DFT results

## Li2AgAsS4 in I-42m
GGA-PBEsol results
lowest optical phonon frequency at Γ (imaginary shown as negative): 48.79 cm^-1
average electronic part of the relative permittivity: 6.513
direction-averaged n(0): 2.552
refractive index difference ne − no: -0.217

## NaP2RbZn2 in P-3m1
HSE results
calculated energy gap: 1.6 eV

## Br2GaI in P-1, at a pressure of 6 GPa
DD-r²SCANH results
calculated energy gap: 3.9 eV

## ScPdAs in F-43m
v2-sregTM results
effective mass of electrons: 0.87 m₀

## BaGe3Pd in I4mm, at a pressure of 1 GPa
SCAN results
mean atomic volume: 21 Å³ per atom

## MnNi2Pt2 in C2/m
r²SCAN results
remark: not the ground state; without LO-TO splitting
maximum zone-center phonon frequency (no LO-TO splitting): 243 cm^-1

## Ni5PSi in P4/mmm
DFT-LDA results
formation energy: -0.6 eV per atom

## NiRu2Y3 in P4/mmm, (110)-plane biaxial strain: +2%
SevenNet-0 (machine-learned potential) results
remark: without LO-TO splitting
maximum zone-center phonon frequency (no LO-TO splitting): 188 cm^-1

## Hg4Se2Te3Zn in R3m
rev-vdW-DF2 results
remark: doubtful: the pseudopotential, basis or grid may have caused an error
lowest optical phonon frequency at Γ (imaginary shown as negative): -65.78 cm^-1

## GaLi2Te4Y in I-4
r²SCAN results
formation energy: -1.0 eV per atom

## VFeCoSi in F-43m
BEEF-vdW results
net magnetic moment μ: 0.5 μB per atom
experiment: VFeCoSi (alloy, Fm-3m): saturation moment per atom 0.525 μB (film, 10 K, saturation magnetisation)

## BaAlCu2 in R3m
r²SCAN+D3(BJ) results
calculated energy gap: 0.0 eV

## AlPd2Rh in P4/mmm
optB86b-vdW results
DOS within ~0.2 eV of EF: 0.946 states/eV per atom
average vF: 3.721 10⁵ m/s

## CdMgSc8Zr2 in I4/mmm, (110)-plane biaxial strain: +0.8%
DFT-LDA results
DOS within ~0.4 eV of EF: 1.486 states/eV per atom

## orthorhombic perovskite BaO3Ti, +3% shear deformation between [010] and [001]
r²SCAN results
lowest optical phonon frequency at Γ (imaginary shown as negative): -76.17 cm^-1
average electronic part of the relative permittivity: 5.309
direction-averaged n(0): 2.304
experiment: unstrained BaO3Ti (P4mm): electronic permittivity 5.8 (square of refractive index); unstrained BaO3Ti (orthorhombic, Amm2): refractive index 2.395 (at 589 nm, least principal value)

## SrGa5 in P6/mmm
MACE-MPA-0 (machine-learned potential) results
lowest optical phonon frequency at Γ (imaginary shown as negative): 43.91 cm^-1

## CNNbTi in P2/m
HISS results
mean atomic volume: 10 Å³ per atom

## K2PbGeBr6 in R3, at 1.5 GPa
DFT-LDA results
remark: without LO-TO splitting
maximum zone-center phonon frequency (no LO-TO splitting): 172 cm^-1

## CoIrGe2Si2 in R-3m
PET-OMat-S (machine-learned potential) results
G_VRH: 35.45 GPa
VRH-averaged elastic modulus E: 98.22 GPa
C11: 177.2 GPa
C12: 105.2 GPa
C13: 136.6 GPa
C33: 194.6 GPa

## CuGdO2 in P6_3/mmc, at a pressure of 1.5 GPa
r²SCAN results
net magnetic moment μ: 1.8 μB per atom

## Cl5F3Ni2 in Cm, fixed Pd2Cl5F3 cell
GGA-PBEsol results
DOS within ~0.2 eV of EF: 0.228 states/eV per atom
highest spin moment of any atom: 1.147 Bohr magnetons

## rhombohedral KNbO3 in R3m, +2.4% biaxial strain in the (11-20) plane, other dimensions held
DD-PBE0 results
calculated min. direct gap: 5.190 eV

## AsKTe2 in R3m
DFT-LDA results
effective mass of electrons: 0.12 m₀

## ZnCdSn2P3As in P1
GGA-PBEsol results
calculated energy gap: 0.3 eV

## PbSi5 in C2/m, +2.4% biaxial strain in the (001) plane, other dimensions held
GGA-PBEsol results
remark: without LO-TO splitting
maximum zone-center phonon frequency (no LO-TO splitting): 469 cm^-1

## ScZrSnC in P-3m1
GGA-PBEsol results
formation energy: -0.8 eV per atom

## Ti2ZrVGe2 in P-4m2
HSE results
remark: without LO-TO splitting
maximum zone-center phonon frequency (no LO-TO splitting): 343 cm^-1

## Al2LaSi2 in P-3m1, (0001) in-plane biaxial strain of +3%, no out-of-plane cell relaxation
HSE results
remark: without LO-TO splitting
maximum zone-center phonon frequency (no LO-TO splitting): 338 cm^-1

## Cl6InSeTl in I-4
HSE results
calculated min. direct gap: 3.155 eV

## AlGaIn2P4 in P3m1, at a pressure of 2 GPa
HSE results
lowest optical phonon frequency at Γ (imaginary shown as negative): 48.69 cm^-1

## O8Se3Te in Ama2
r²SCAN+D3(BJ) results
maximum zone-centre vibrational frequency of the computational cell: 910.2 cm^-1

## Al3PSb2 in P3m1, at a pressure of 3 GPa
r²SCAN0 results
calculated min. direct gap: 2.031 eV